Simulation summary

Within HSE03, CdHgZn3Se5 (space group Imm2) is found to have a calculated smallest direct gap of 1.278 eV.
Within WC, Be2Ge2P3Sb (space group C2) (on the lattice of Be2Ge2P3As) is found to have a calculated smallest direct gap of 0.650 eV.
Ga2TeSe (space group P-6m2) was studied in vdW-DF2 (remark: doubtful: the k-points may have missed a band edge, or a crossing of bands), where its calculated smallest direct gap equals 0.408 eV. Measurements on GaTe0.5Se0.5 (alloy, monoclinic, C2/m) find a band gap of 1.8 eV (nanostructure, photoluminescence).
C$_{4}$F$_{6}$ (space group R-3m, No. 166) (+1% equibiaxial strain in (0001)) was studied in rVV10, where its calculated smallest direct gap equals 5.841 eV.
α-SSn (space group Pnma, No. 62) (-0.8% equibiaxial strain in (001)) was studied in LDA, where its calculated smallest direct gap equals 1.133 eV. When unstrained SSn (orthorhombic, Pnma) is measured, the smallest direct gap is 1.3 eV (bulk).
C$_{6}$H$_{10}$Br$_{2}$N$_{2}$Pt (space group P2$_{1}$/c, No. 14) was studied in HSE06+D3, where its calculated smallest direct gap equals 3.997 eV and its directionally averaged hole effective mass (harmonic mean) equals 4.195 m_e.
C$_{4}$H$_{10}$N$_{2}$S$_{4}$ (space group P2$_{1}$/c, No. 14) was studied in sX-LDA, where its calculated smallest direct gap equals 1.254 eV.
Within LDA, ilmenite-type MgSnO3 (space group R-3) is found to have a calculated smallest direct gap of 3.004 eV.
O$_{6}$PbSn$_{2}$Sr (space group I-42m, No. 121) was studied in HSE06, where its calculated smallest direct gap equals 3.637 eV and its 50th-percentile optical transition energy equals 9.161 eV.
Mg$_{2}$Se$_{5}$SnSr$_{2}$ (space group I4mm, No. 107) was studied in Hartree-Fock, where its calculated smallest direct gap equals 5.617 eV.
C$_{3}$H$_{12}$InN (space group R3m, No. 160) (pressure: 3 GPa) was studied in HSE06+D3, where its calculated smallest direct gap equals 6.278 eV and its directionally averaged hole effective mass (harmonic mean) equals 1.284 m_e.
Within HSE06+D3(BJ), C2H6Mg (space group P21/c) is found to have a calculated smallest direct gap of 3.594 eV and a directionally averaged hole effective mass (harmonic mean) of 3.090 m_e.
Within HSE06, Nb$_{12}$O$_{33}$W (space group C2, No. 5) (+0.5% equibiaxial strain in (100)) is found to have a calculated smallest direct gap of 3.634 eV, an E$_{strained}$ − E$_{unstrained}$ of 0.497 meV/atom and a mean biaxial stress (tension positive) of 1.266 GPa.
Within HSE12s, O$_{4}$SiTi (space group Cmmm, No. 65) is found to have a calculated smallest direct gap of 3.003 eV.
Within mBJ, CaS$_{4}$W (space group I4$_{1}$/a, No. 88) is found to have a calculated smallest direct gap of 1.425 eV.
In3Ga3PAs5 (space group R3) (+1% uniaxial strain along [0001]) was studied in r2SCAN0, where its calculated smallest direct gap equals 1.357 eV.
Within evGW@r2SCAN, CuNbO$_{3}$ (space group P2$_{1}$/c, No. 14) is found to have a calculated smallest direct gap of 1.712 eV and a 50th-percentile optical transition energy of 5.531 eV. Measurements on CuNbO3 (C2/m) find a smallest direct gap of 2.09 eV (powder, diffuse reflectance).
Within r2SCAN+rVV10, Se$_{2}$Sn (space group R-3m, No. 166) (uniaxial [11-20] strain of +2%) is found to have a calculated smallest direct gap of 0.842 eV. In the lab, unstrained Se2Sn (CdI2 type, P-3m1) shows a smallest direct gap of 1.62 eV (single crystal, 300 K, forbidden direct transitions, optical absorption edge).
Within HSE06, Cs2RbCd12As9 (space group Cmmm) is found to have a calculated smallest direct gap of 0.764 eV.
Within HSE06, ordered Rb$_{0.5}$Na$_{0.5}$PbSb$_{0.25}$As$_{0.75}$ (space group Cm, No. 8) (under biaxial strain of +2% in the (001) plane, other dimensions fixed) is found to have a calculated smallest direct gap of 0.897 eV, a directionally averaged hole effective mass (harmonic mean) of 0.396 m_e, an E$_{strained}$ − E$_{unstrained}$ of 4.038 meV/atom and a mean biaxial stress (tension positive) of 0.911 GPa.
Within rMS-RPBEl, BiNaO$_{6}$SrTi (space group F-43m, No. 216) is found to have a calculated smallest direct gap of 0.953 eV.
Na2LaYS4 (space group P2/m) was studied in HSE06, where its calculated smallest direct gap equals 3.356 eV.
Within r2SCAN, GeSi$_{5}$ (space group C222, No. 21) is found to have a calculated smallest direct gap of 0.806 eV.
Within DD-r2SCANH, alpha-N (space group Pa-3, No. 205) ([001], [110] shear strain component = +0.75%) is found to have a calculated smallest direct gap of 14.57 eV. As measured, N2 (Pa-3) has an optical gap of 8.5 eV (film, 6 K, VUV absorption).